Within DFT (PBE), AgCuSn2 (Pmm2) is found to have a near-Fermi-level density of states (DOS, window half-width ≈ 0.2 eV) of 0.370 states/eV per atom and an average Fermi velocity of 9.278 10⁵ m/s. Within DFT (PBEsol), Pb2ZrTiO6 (P4mm) (biaxial ε_∥ = -1%, (001) plane) is found to have a lattice parameter a of 3.949 Å, a length of lattice vector c of 8.602 Å, a mass per unit volume of 8.040 g/cm³, a mean NN distance of 2.053 Å, a shortest Ti–X distance (X in the first shell) of 1.763 Å and a maximum distance from Ti to its first-shell neighbors of 1.763 Å. Within PBE+SOC, fcc Ir (Fm-3m) is found to have a near-Fermi-level density of states (DOS, window half-width ≈ 0.2 eV) of 0.905 states/eV per atom and an average Fermi velocity of 7.440 10⁵ m/s. Within DFT-LDA, Zn3In (Pm-3m) (remark: without LO-TO splitting) is found to have a highest-frequency Γ mode without LO–TO splitting of 190 cm^-1. Fe2PtNi9 (Cmmm) was studied in EAM (force field), where its cell volume per atom equals 11.1 Å³/atom. AgIn2 (P-3m1) was studied in PET-OMat-S (machine-learned potential), where its ΔE_f equals 0.01 eV/atom. Within PBE+D3(BJ), Hf3ReS8 (P-6m2) (P = 1.5 GPa) is found to have a lattice parameter a of 3.417 Å, a length of lattice vector c of 23.36 Å, a mass per unit volume of 6.876 g/cm³, a mean NN distance of 2.502 Å and an average nearest-neighbor distance at the 6-coordinate Hf site of 2.530 Å. Within HSE06@PBE, InGaAlN3 (Cc) (biaxial ε_∥ = +2.4%, (100) plane) is found to have a computed band-gap energy of 2.51 eV. Within r2SCAN meta-GGA, LaZn2 (Imma) (biaxial ε_∥ = -0.8%, (001) plane) is found to have a near-Fermi-level density of states (DOS, window half-width ≈ 0.2 eV) of 0.828 states/eV per atom, a strain energy of 0.836 meV/atom and a mean in-plane stress σ_∥ (positive = tensile) of -0.591 GPa. Within non-SCC DFTB (tight binding), SiO2 (I41/amd) (at 4 GPa) is found to have a cell volume per atom of 8.1 Å³/atom. When SiO2 (P3121) at ambient pressure is measured, the volume is 12.62 Å³/atom (diffraction). Within PBE+D3(BJ), CrBr2 (P-1) (biaxial ε_∥ = +0.5%, (001) plane) is found to have a maximum distance from Cr to its first-shell neighbors of 2.529 Å and a strain perpendicular to the (001) plane of -0.389 %. Cd3Zn3S5Se (Cm) (+0.5% biaxial strain in the (001) plane) was studied in DFT (PBEsol), where its lattice parameter a equals 19.79 Å, its b lattice parameter equals 3.989 Å, its length of lattice vector c equals 6.876 Å, its mass per unit volume equals 4.763 g/cm³, its mean NN distance equals 2.385 Å and its shortest Se–X distance (X in the first shell) equals 2.448 Å. TaNbC2 (Imm2) was studied in DFT (PBE), where its computed band-gap energy equals 0.00 eV. ZnCu2 (I4/mmm) (+2% (001) biaxial strain, out-of-plane dimension fixed) was studied in PET-MAD-S 1.6 (machine-learned potential), where its softest optical mode frequency at q = 0 (negative if unstable) equals 174.1 cm^-1. Within DFT (PBEsol), CoPtNi2Si4 (Pm) (biaxial ε_∥ = +2.4%, (001) plane) is found to have a computed band-gap energy of 0.00 eV. Pb3Ge13 (P3m1) was studied in optB86b-vdW, where its computed band-gap energy equals 0.00 eV. Within EAM (force field), Fe3Co4Pt (I4/mmm) (remark: doubtful: it relaxed to a cell whose proportions differ from the given one's by over 8%; without LO-TO splitting) is found to have a highest-frequency Γ mode without LO–TO splitting of 319 cm^-1. Within PET-OMat-S (machine-learned potential), Sn3Ge3N8 (R3) is found to have a stiffness matrix element C44 of 51.53 GPa, a Poisson's ratio (Voigt–Reuss–Hill average) of 0.300, a theoretical Vickers hardness (H_v, empirical model) of 8.495 GPa, an aggregate compressional wave velocity V_P of 5.731 km/s, a polycrystalline shear wave velocity of 3.064 km/s and a Debye temperature (elastic) of 427.1 K. CuSnO2 (P4mm) was studied in LDA+U, where its average Fermi velocity equals 3.492 10⁵ m/s. Within DFT (PBEsol), SrPbHf2O6 (Amm2) is found to have a cell volume per atom of 13.8 Å³/atom. Within PET-MAD-S 1.6 (machine-learned potential), GeSi5C5Sn (Cm) is found to have a Debye temperature (elastic) of 750.4 K. Within DFT (PBEsol), TaSi5Ge6 (C2) (remark: without LO-TO splitting) is found to have a highest-frequency Γ mode without LO–TO splitting of 382 cm^-1. Ni8SiGe3 (P-6m2) (P = 12 GPa) was studied in r2SCAN meta-GGA, where its cell volume per atom equals 10.7 Å³/atom. ScNbSn4 (F222) was studied in DFT (PBEsol), where its cell volume per atom equals 21.2 Å³/atom.